Calculated properties

Boltzmann equation in r2SCAN, with Ga's mass set to 27 gives ordered Ga0.5Al1.5O3 (space group #146) (temperature: 300, grain: 20, mass of: Ga, mass: 27.0) a share of the lattice thermal conductivity that is tunnelling between modes at 300 K by the Boltzmann equation in r2SCAN, with one element's mass changed of 2.18 %, a share of the heat-carrying phonons' scattering that is by four-phonon collisions at 300 K by the Boltzmann equation in r2SCAN, with one element's mass changed of 3.1 %, a free path beyond which half of the heat is carried at 300 K by the Boltzmann equation in r2SCAN, with one element's mass changed of 49.0 nm, a lattice thermal conductivity along a at 300 K by the Boltzmann equation in r2SCAN, with one element's mass changed of 26.16 W/(m K), a lattice thermal conductivity along b at 300 K by the Boltzmann equation in r2SCAN, with one element's mass changed of 26.16 W/(m K) and a lattice thermal conductivity along c at 300 K by the Boltzmann equation in r2SCAN, with one element's mass changed of 27.36 W/(m K).

HSE predicts that Cs3As4OCl6F7 (space group P1) (remark: without LO-TO splitting) has a top optical phonon of 799 cm⁻¹.

r²SCAN gives the (11-28) surface of Sc4SiB4S (space group #187) a work function of 3.20 eV.

r²SCAN gives SrLa4Pb2GeBi (space group #12) a volume of 33.8 Å³ per atom.

Boltzmann equation in r2SCAN predicts that AcOF (space group F-43m) (temperature: 300) has a mean lattice thermal conductivity in r2SCAN at 300 K of 12.2 W/(m K), a lattice thermal conductivity in its worst direction at 300 K by the Boltzmann equation in r2SCAN of 12.19 W/(m K), a ratio of the best direction's lattice thermal conductivity to the worst's at 300 K by the Boltzmann equation in r2SCAN of 1.00, a mean width of the phonons, as a share of their frequency, at 300 K by the Boltzmann equation in r2SCAN of 1.87 % and a share of the lattice thermal conductivity that is tunnelling between modes at 300 K by the Boltzmann equation in r2SCAN of 1.20 %.

r²SCAN gives the (110) surface of YScZr2N4 (space group P4/mmm) a surface energy of 1.36 J/m².

r²SCAN predicts that GaAgGeSiP4 (space group #82) has an energy of formation of -0.20 eV per atom.

first-order quasi-harmonic phonons in HSE06 (with r2SCAN's k-mesh correction) predicts that anatase-type ZrO2 (space group #141) has a volume at 300 K with vibrations by HSE06 of 14.31 Å³ per atom and a share of the positive part of the expansion at 300 K that modes with a negative Grüneisen parameter cancel, by HSE06 of 44 %. In the lab, ZrO2 (P21/c) shows a volume of 11.73 Å³/atom (298 K, diffraction).

G0W0@r2SCAN predicts that Al25Si4 (space group #217) (start: r²SCAN) has a lifetime of electrons at 2 eV by G0W0 of 11.7 fs, an inelastic mean free path of electrons at 2 eV by G0W0 of 8.8 nm, a lifetime of holes at 2 eV by G0W0 of 9.8 fs, an inelastic mean free path of holes at 2 eV by G0W0 of 6.5 nm and an inelastic mean free path of electrons at 5 eV by G0W0 of 1.6 nm.

Boltzmann equation in r2SCAN gives KTP-type TlTiO5As (temperature: 300) a mean width of the phonons, as a share of their frequency, in r2SCAN at 300 K of 3.9 % and a share of the lattice thermal conductivity that is tunnelling between modes in r2SCAN at 300 K of 65 %.

r2SCAN+U predicts that VPtO4 (space group #109) has a net moment of 0.00 μB per atom.

r²SCAN predicts that Y4ScRu3 (space group P4/mmm) has a volume of 22.1 Å³ per atom.

r²SCAN gives the (10-1) surface of MoNb4Ti2Hf (space group #12) a work function of 4.06 eV.

r²SCAN gives Tl2In2Ga2Te9 (space group P-4) a net moment of 0.00 μB per atom.

Boltzmann equation in PET-MAD, on a structure that the potential relaxed and DFT didn't predicts that Be2OsRuGe2 (space group #38) (temperature: 300) has a mean lattice thermal conductivity at 300 K by the Boltzmann equation in a learned potential of 13.27 W/(m K), a lattice thermal conductivity in its best direction at 300 K by the Boltzmann equation in a learned potential of 15.84 W/(m K), a lattice thermal conductivity in its worst direction at 300 K by the Boltzmann equation in a learned potential of 11.75 W/(m K), a ratio of the best direction's lattice thermal conductivity to the worst's at 300 K by the Boltzmann equation in a learned potential of 1.35, a mean lattice thermal conductivity with one isotope of each element at 300 K by the Boltzmann equation in a learned potential of 14.28 W/(m K) and a mean width of the phonons, as a share of their frequency, at 300 K by the Boltzmann equation in a learned potential of 0.59 %.

r²SCAN gives trigonal W2ZrO8 a volume of 16.0 Å³ per atom. Measurements on W2ZrO8 (P213) find a volume of 17.44 Å³/atom (diffraction).

r2SCAN, harmonic predicts that PdAs2 (space group #58) has a lowest optical phonon at Γ (negative if imaginary) by r2SCAN of 102 cm⁻¹, a highest phonon at Γ without the LO shift by r2SCAN of 254 cm⁻¹, a lowest phonon among the waves that double the cell (negative if imaginary) by r2SCAN of 64 cm⁻¹, a most imaginary phonon (negative, or 0 if there is none) by r2SCAN of 0 cm⁻¹, a top of the phonon spectrum by r2SCAN of 266 cm⁻¹ and a mean phonon frequency by r2SCAN of 179 cm⁻¹.

r2SCAN+U gives NiNaIO6 (space group #149) a shear modulus of 41 GPa and a Young's modulus of 102 GPa.

phonons alone in PBEsol, at 300 K predicts that Co2YSi2 (space group #139) has a mean free path of electrons at 300 K of 11.0 nm.

LDA gives RhReTa2 (space group #225) a net moment of 0.00 μB per atom.

r²SCAN gives the (210) surface of NbBiRb2O6 (space group #225) an ionization potential of 4.91 eV.

r2SCAN, Reuss's bound at 300 K predicts that MgZrB2O6 (space group #148) has a Reuss bulk modulus at 300 K by r2SCAN of 137.5 GPa.

r2SCAN+rVV10 gives InZnCdOF5 (space group #35) an electrons' distance to the next band at their edge of 2.61 eV, a holes' least distance to the next band, among the states near their edge of 0.36 eV, a hole mass in the lightest direction of 1.96 mₑ, a distance from the holes' edge to the other spin's of 0.00 eV and a holes' distance to the next band at their edge of 0.44 eV.

r2SCAN, with independent particles gives BaPbTiNbO6 (space group F-43m) a film's extinction coefficient k at 248 nm of 1.54 and a film's refractive index n at 248 nm of 3.18.